First-principles data

Formula  Space group  Case  Functional  Remark  Result  expt.
anosovite-type tritantalum pentanitride  -  +6.75% shear strain between [001] and [010]  r2SCAN  doubtful  direction-averaged hole mass mh (harmonic mean) 0.601 m_e  -
strontium zirconium trioxide  Cmcm  at 5 GPa  r2SCAN  doubtful  direction-averaged hole mass mh (harmonic mean) 1.824 m_e  -
FrRb2NbTe4  I-42m  -  LAK  -  direction-averaged hole mass mh (harmonic mean) 0.912 m_e  -
Ga3AlSe2S2  P3m1  -1.2% uniaxial strain along [1-100]  rev-vdW-DF2  -  direction-averaged hole mass mh (harmonic mean) 0.375 m_e; E_strained − E_unstrained 1.045 meV atom⁻¹; σ (uniaxial, tension positive) -1.118 GPa  -
tungsten(IV) selenide  P6̄m2  at 4 GPa  LDA  -  direction-averaged hole mass mh (harmonic mean) 1.115 m_e  WSe2 (single layer, P63/mmc): hole mass 0.54 m_e (monolayer, film, ARPES)
HfWO₅  C2/m  +1% uniaxial strain along [001]  AM05  -  direction-averaged hole mass mh (harmonic mean) 2.107 m_e; E_strained − E_unstrained 0.601 meV atom⁻¹; σ (uniaxial, tension positive) 1.430 GPa  -
La₂YCu₃O₆  C2/m  -  PBEsol  doubtful  direction-averaged hole mass mh (harmonic mean) 1.934 m_e  -
LaYAl₂O₆  Pmma  Pmma order with 67% unlike pairs  LDA  doubtful  direction-averaged hole mass mh (harmonic mean) 1.275 m_e  -
AuGaSnSe4  I-4  -  vdW-DF  -  direction-averaged hole mass mh (harmonic mean) 0.271 m_e  -
Au₂GeSe₃  Cc  -  PBEsol  -  direction-averaged hole mass mh (harmonic mean) 0.626 m_e  -
C₈H₈Br₄  P2₁/c  at 1.5 GPa  rVV10  -  direction-averaged hole mass mh (harmonic mean) 1.321 m_e  -
Y3Sc3Al2N8  R3m  -  r2SCAN  -  direction-averaged hole mass mh (harmonic mean) 0.450 m_e  -